Simulation summary

DFT (PBEsol) run on CaBa2Se2F2 (No. 115) finished: compression modulus = 45 GPa
r2SCAN+D3(BJ) run on ε-Ti2N (P42/mnm), -4.5% uniaxial strain along [001] finished: mean atomic volume = 11.8 Å³/atom; vs experiment: unstrained Ti2N (P42/mnm): volume = 12.37 Å³/atom (diffraction)
MACE-MPA-0 (machine-learned potential) run on La2HfN2S2 (I4/mmm) finished: heat of formation = -1.95 eV atom⁻¹
MACE-MPA-0 (machine-learned potential) run on Ir3Fe3Pt (Cmcm) finished: compression modulus = 224 GPa